Formula	Space group	Case	Functional	Remark	Result	observed
Mg2TiGeO6	R3, No. 146	(0001)-plane biaxial strain: -2%	PET-OMAD-S (machine-learned potential)	-	strain energy 10.08 meV per atom; average in-plane stress (tensile positive) -8.314 GPa	-
ScGaAl2O6	R3, No. 146	-	SevenNet-0 (machine-learned potential)	-	elastic constant C44 89.48 GPa; ν_VRH 0.300; aggregate compressional wave velocity VP 8.614 km/s; speed of sound (shear waves, polycrystal) 4.605 km/s; θD from elastic constants 714.7 K	-
ErS	Fm-3m, No. 225	uniaxial [001] strain of +2.4%	DFT (r2SCAN)	not the ground state	calculated energy band gap 0.0 eV	-
ordered HfGe0.5Sn0.5	R3m, No. 160	-	DFT (PBEsol)	-	density of states within about 0.2 eV of the Fermi energy 0.500 states/eV per atom; avg. Fermi velocity vF 4.346 10⁵ m/s; Voigt–Reuss–Hill shear modulus 39.98 GPa; polycrystalline Young's modulus (Hill) 105.5 GPa; elastic constant C11 120.0 GPa; elastic constant C12 66.29 GPa	-
HfVO4	P21	-	DFT (PBEsol)	doubtful: it includes the strain energy of another functional's geometry	formation enthalpy -2.9 eV per atom	-
BaPbPI	Pmm2, No. 25	-	PBE+D3(BJ)	-	formation enthalpy -0.7 eV per atom	-
ordered SrTi0.5Hf0.5O3	P4/mmm, No. 123	-	DFT (PBEsol)	-	atomic volume 13 Å³/atom	-
FeSi2	P4/mmm	+1.5% uniaxial strain along [100]	DFT (PBE)	-	unit-cell edge length c 5.140 Å; calculated density 4.861 g/cc; mean nearest-neighbour distance 2.355 Å; shortest Fe–X distance (X in the first shell) 2.383 Å; maximum distance from Fe to its first-shell neighbors 2.383 Å; ⟨ε⊥⟩ -0.277 %	unstrained FeSi2 (ferdisilicite, tetragonal, P4/mmm): a = 2.69, c = 5.08 Å; unstrained FeSi2 (tetragonal, P4/mmm): density = 4.74 g/cm³ (298 K)
Au2PTe3I2	Pm	+2% biaxial strain in the (001) plane	DFT (PBE)	-	density of states within about 0.2 eV of the Fermi energy 0.353 states/eV per atom; strain energy 5.175 meV per atom; average in-plane stress (tensile positive) 1.348 GPa	-
ordered CuIn0.5Al0.5O2	P-3m1, No. 164	-	DFT (PBEsol)	-	Voigt–Reuss–Hill shear modulus 47.96 GPa; polycrystalline Young's modulus (Hill) 130.1 GPa; elastic constant C11 199.1 GPa; elastic constant C12 85.55 GPa; elastic constant C13 111.2 GPa	-
RbAgCl2	P4/mmm	-	PET-OMat-S (machine-learned potential)	-	formation enthalpy -1.2 eV per atom	-
BeTeO4	I-4	-	LAK	-	lowest ω_opt(Γ) (< 0 if imaginary) 156.8 1/cm	-
InGaAl4N6	Cm, No. 8	uniaxial [010] strain of -0.75%	DFT (PBEsol)	-	maximum distance from N to its first-shell neighbors 2.111 Å; ⟨ε⊥⟩ 0.192 %	-
TiSTe	-	2D slab	DFT (r2SCAN)	without LO-TO splitting	ω_max(Γ) 353 1/cm	-
CdHgZr2S6	R32	-0.8% biaxial strain in the (0001) plane	DFT (PBEsol)	-	atomic volume 22 Å³/atom	-
nickeline (NiAs)	-	uniaxial [11-20] strain of +2.25%	DFT (PBE)	-	density of states within about 0.2 eV of the Fermi energy 0.619 states/eV per atom; avg. Fermi velocity vF 5.185 10⁵ m/s; strain energy 2.538 meV per atom; applied uniaxial stress (σ > 0 for tension) 2.409 GPa	-
CoCrS2Br2	-	2D slab	DFT (PBE)	-	density of states within about 0.2 eV of the Fermi energy 0.191 states/eV per atom; spin polarisation in the vicinity of the Fermi level 28.87 %; maximum local spin moment 2.578 Bohr magnetons	-
InAsNi2O6	R3, No. 146	-	CHGNet 0.3.0 (machine-learned potential)	-	Voigt–Reuss–Hill shear modulus 49.22 GPa; polycrystalline Young's modulus (Hill) 131.4 GPa; elastic constant C11 211.5 GPa; elastic constant C12 112.9 GPa; elastic constant C13 91.41 GPa; elastic constant C33 185.8 GPa	-
HfZrTiSe6	-	2D slab, biaxially strained in plane by +1.5%	LAK	-	E_vac − E_CBM 5.2 eV	-
wurtzite BeSe	P63mc	+1.5% biaxial strain in the (0001) plane	DFT (PBEsol)	without LO-TO splitting	ω_max(Γ) 553 1/cm	BeSe (F-43m): highest zone-centre phonon = 501 cm⁻¹ (film, Raman scattering)
V2CN	P4/mmm	-	PET-OMat-S (machine-learned potential)	-	atomic volume 9 Å³/atom	-
GaAl2As3	P3m1, No. 156	same cell size and shape as GaAl2P3	DFT (PBEsol)	-	B0 115 GPa	-
Mg2CdCaSe4	Cm, No. 8	(001)-plane biaxial strain: +2%	SevenNet-l3i5 (machine-learned potential)	-	atomic volume 30 Å³/atom	-
HgZnTe2	P3m1	-	DFT (PBEsol)	without LO-TO splitting	ω_max(Γ) 172 1/cm	-